First-principles data

- Ti-In compound Ti₂In (P6₃/mmc): MACE-MPA-0 (machine-learned potential) VRH shear modulus G 57.74 GPa, Hill-averaged Young's modulus 148.7 GPa, elastic tensor component C11 204.2 GPa, elastic tensor component C12 105.6 GPa, elastic tensor component C13 49.38 GPa, elastic tensor component C33 232.4 GPa
- rock-salt GeC (Fm-3m): DFT-PBEsol atomic volume 10.2 Å3/atom
- B19 WIr (Pmma), ε_biax = +0.75% in the (100) plane: DFT-r2SCAN lattice constant a 4.436 Å, unit cell dimension b 2.787 Å, c-axis lattice parameter 4.863 Å, density 20.78 g/cm³, avg. NN distance r_NN 2.719 Å, shortest Ir nearest-neighbour distance 2.719 Å; vs measured: WIr (Pmma): a = 4.452, b = 2.76, c = 4.811 Å (diffraction, on the paper's own axes)
- Ag-La-Pt-Au compound AgLaPtAu (R3m): PET-MAD-S 1.6 (machine-learned potential) atomic volume 22.3 Å3/atom
- Ir-Pt-Al compound IrPt₂Al₂ (P3̄m1): sX-LDA calculated electronic band gap 0.00 eV
- GeGa₂O₄ (Ama2), under biaxial strain of +2% in the (010) plane, other dimensions fixed: GFN1-xTB (tight binding) strain energy E_s 6.202 meV atom⁻¹, average of the two in-plane principal stresses (tension taken as positive) 3.062 GPa
- Be₃Zn₂Se₂Te₃ (R3m): LDA+U CBM effective mass 0.18 m0
- sodium lithium silver antimonide (NaLiAgSb) (F4̄3m): DFT-PBEsol formation energy per atom -0.38 eV/atom
- CdH₄O₂Br₂ (C2/m), keeping the MgH₄O₂Br₂ lattice: DSH calculated electronic band gap 6.54 eV
- GeSi₃C₃Sn (Cm), ε_biax = -0.5% in the (010) plane: DFT-r2SCAN calculated electronic band gap 0.16 eV
- potassium sodium lithium selenide (KNaLi₂Se₂) (P4mm): DFT-PBEsol lowest zone-center optical phonon frequency (negative if imaginary) 91.84 cm⁻¹, average ε_∞ 4.391, zero-frequency electronic refractive index (directional average) 2.095, extraordinary minus ordinary refractive index -0.034
- gold gallium sulfide (AuGaS₂) (I4̄2m): TASK calculated electronic band gap 2.63 eV
- LaRh₂B₂O (I4/mmm), shear strain of +3% between the [110] and [001] directions: DFT-r2SCAN lowest zone-center optical phonon frequency (negative if imaginary) 112.8 cm⁻¹
- Zn5Se4Te (I-4m2), +1% biaxial strain in the (100) plane: PET-OMAD-S+D3(BJ) (machine-learned potential) atomic volume 23.0 Å3/atom
- hexagonal diplatinum silicide: DFT-r2SCAN (remark: without LO-TO splitting) maximum zone-center phonon frequency (no LO-TO splitting) 390 cm⁻¹
- LaPtAsO6 (P312): MACE-MPA-0 (machine-learned potential) VRH shear modulus G 55.20 GPa, Hill-averaged Young's modulus 146.9 GPa, elastic tensor component C11 251.9 GPa, elastic tensor component C12 124.0 GPa, elastic tensor component C13 96.74 GPa, elastic tensor component C33 185.2 GPa